Calculated properties

compound	symmetry	case	functional	remark	result	lab value
trigonal Fe5La3O14Si	P3, no. 143	-	r2SCAN meta-GGA	-	net moment 0.22 μB/atom	-
tetragonal Ag3PS4	I-42m, no. 121	-	DFT (PBEsol)	-	mean electron mass 0.18 m_e	-
CdZnGa4O8	F-43m	at 5 GPa	DFT (PBEsol)	-	lattice constant a 8.429 Å; density 6.486 g/cm³; mean distance to the nearest neighbour 1.986 Å; shortest distance from O to its first shell of neighbours 1.970 Å; longest distance from O to its first shell of neighbours 2.081 Å; change in volume -2.608 %	-
trigonal As3In6P2Sb	P3m1, no. 156	-	PET-OMAD-S (machine-learned potential)	-	shear modulus (Hill average) 26.92 GPa; Young's modulus (Hill average) 70.82 GPa; elastic constant C11 100.9 GPa; elastic constant C12 41.30 GPa; elastic constant C13 50.38 GPa; elastic constant C33 89.04 GPa	-
Gd3Sc8Ru4	Fm-3m	-	PBE+U	-	lattice constant a 13.73 Å	-
trigonal GaInSSe	P3m1, no. 156	biaxially strained by +4.5% in the (0001) plane, cell otherwise fixed	PBE+D3(BJ)	-	mean distance to the nearest neighbour 2.549 Å; shortest distance from Se to its first shell of neighbours 2.542 Å; longest distance from Se to its first shell of neighbours 2.651 Å	-
ErCo3B2	P6/mmm	-	DFT (PBEsol)	-	density of states within about 0.2 eV of the Fermi level 1.530 states/eV per atom; spin polarisation near the Fermi level -64.81 %; largest spin moment on one atom 2.630 μB	-
cubic diamond (C)	-	-	HSE06@PBE	-	calculated smallest direct gap 6.903 eV	smallest direct gap = 7.12 eV (diamond, onset of direct absorption, natural diamond, optical absorption)
Sn4CdS3Te2	R3m	on the lattice of Sn4GeS3Te2	DFT (PBE)	-	mean distance to the nearest neighbour 2.914 Å; mean distance from the Cd site to its 6 nearest neighbours 2.858 Å	-
cubic Ru	Fm-3m, no. 225	-	SevenNet-l3i5 (machine-learned potential)	-	shear modulus (Hill average) 91.81 GPa; Young's modulus (Hill average) 251.3 GPa; elastic constant C11 393.6 GPa; elastic constant C12 280.9 GPa; elastic constant C44 127.4 GPa; Poisson's ratio (Hill average) 0.368	Ru (hcp, P63/mmc): shear modulus = 173 GPa (298 K, annealed), Young's modulus = 414 GPa (293 K, static), Poisson's ratio = 0.25 (298 K, annealed)
t-Se	-	-2.25% strain along [11-20], no Poisson relaxation	DFT-LDA	doubtful: it relaxed to a cell whose proportions differ from the given one's by over 8%	energy relative to the unstrained cell 2.717 meV/atom; uniaxial stress, positive in tension -1.728 GPa	-
Si7C	P-43m	-	GFN1-xTB (tight binding)	-	volume 18.9 Å³/atom	-
rhombohedral C3Ge2Si4Sn	R3m, no. 160	-	PET-MAD-S 1.6 (machine-learned potential)	-	lowest optical phonon at the zone centre (negative if imaginary) 51.79 cm⁻¹	-
orthorhombic NiSi	Pnma, no. 62	-	DFT (PBEsol)	-	volume 11.9 Å³/atom	volume = 12.09 Å³/atom (diffraction)
Pt3In3Sn2	Pmm2	+1% biaxial strain in the (100) plane, other dimensions held	DFT (PBE)	doubtful: the k-mesh, or the interpolation on it, may be too coarse	mean distance to the nearest neighbour 2.810 Å; shortest distance from In to its first shell of neighbours 2.796 Å; longest distance from In to its first shell of neighbours 3.240 Å	-
monoclinic CrO2Pd	C2/m, no. 12	ε_biax = +1% in the (001) plane	DFT (PBEsol)	-	longest distance from O to its first shell of neighbours 1.996 Å; strain normal to the (001) plane -0.577 %	-
trigonal Hf2S10SnZr2	P-3m1, no. 164	-	PET-OMAD-S+D3(BJ) (machine-learned potential)	-	elastic constant C44 18.18 GPa; Poisson's ratio (Hill average) 0.232	-
VMoC2	P4/mmm	+2.25% biaxial strain in the (110) plane	r2SCAN meta-GGA	-	calculated band gap 0.00 eV	-
SrSnTi2O6	P4/mmm	at 4 GPa	DFT (PBE)	doubtful	hole mass (harmonic mean over directions) 0.820 m_e	-
TaMoSe4	P-6m2	-	rev-vdW-DF2	-	energy of formation -0.74 eV/atom	-
Sr2NI	R-3m	-	DFT (PBE)	-	density 4.767 g/cm³; mean distance to the nearest neighbour 2.879 Å; lattice constant a 4.031 Å; lattice constant c 23.48 Å; mean distance from the I site to its 6 nearest neighbours 3.480 Å	a = 4.01 Å (powder diffraction)
cubic Au2KRb	Fm-3m, no. 225	ε_biax = -1.6% in the (001) plane	PBEsol+D3	-	volume 27.9 Å³/atom	-
orthorhombic CHf2N2V	Immm, no. 71	-	PET-MAD-S 1.6 (machine-learned potential)	-	shear modulus (Hill average) 138.7 GPa; Young's modulus (Hill average) 349.6 GPa; Poisson's ratio (Hill average) 0.260; longitudinal speed of sound in a polycrystal 6.159 km/s; transverse speed of sound in a polycrystal 3.508 km/s; elastic Debye temperature 522.0 K	-
rhombohedral C4GeSn5	R3m, no. 160	at p = 2.5 GPa	SevenNet-0 (machine-learned potential)	-	volume 18.0 Å³/atom	-